formula & symmetry & case & method & volume [Å³ per atom] & observed \\
\hline
LaLuCu$_{2}$O$_{2}$S$_{2}$ & P4mm & - & r2SCAN+D3(BJ)-ATM & 15.5 & - \\
BeZnSe$_{2}$ & P-4m2 & - & r²SCAN & 19.9 & - \\
Na3As-type lithium phosphide & - & - & PET-OMat-S+D3(BJ) (machine-learned potential) & 13.4 & volume = 14.63 Å³/atom (167 K, diffraction) \\
BaCaNi & P21/m & -2% uniaxial strain along [100] & r2SCAN+rVV10 & 34.2 & - \\
BaCu$_{3}$Si & R3m & - & LDA & 18.3 & - \\
Y$_{3}$O & P6$_{3}$22 & - & r2SCAN+rVV10 & 23.1 & - \\
K2NaInI4 & P2/m & - & r²SCAN & 41.7 & - \\
NbRh & P2/m & at 12 GPa & PBEsol & 14.7 & NbRh (P4/mmm) at ambient pressure: volume = 15.38 Å³/atom (diffraction) \\